formula  space group  case  method  remark  result  measured
trigonal AlAsSnSe  P3m1  -  optB88-vdW  -  bulk modulus 30 GPa  -
trigonal CsScCdBr₆  P312  -  HSE06  -  lowest optical phonon at the zone centre (negative if imaginary) 32.78 cm⁻¹  -
hexagonal TaN  P6̄2m  -0.8% (0001) biaxial strain  HISS+SOC  -  calculated band gap 0.0 eV  unstrained TaN (ε, hexagonal, P-62m): band gap 0 eV (a metal, no gap)
AgNa2LaI6  R3  -  AM05  doubtful: it includes the strain energy of another functional's geometry  formation energy -1.2 eV per atom  -
rhombohedral MgScCo₃Ni  R3m  -  r2SCAN  -  formation energy -0.2 eV per atom  -
Ga3AlAs2N2  P3m1  -  r2SCAN  -  density 5.151 g/cm³; mean distance to the nearest neighbour 2.112 Å; lattice constant a 3.596 Å; lattice constant c 11.92 Å; mean distance from the N site to its 4 nearest neighbours 2.090 Å  -
rock-salt GaTe  Fm3̄m  -  HSE06  without LO-TO splitting  highest zone-center phonon 76 cm⁻¹  GaTe (C2/m): highest zone-centre phonon 284 cm⁻¹ (Raman scattering)
tetragonal PtAg₂In  I4̄m2  -  PBEsol  doubtful: it relaxed to a cell whose proportions differ from the given one's by over 8%  bulk modulus 143 GPa  -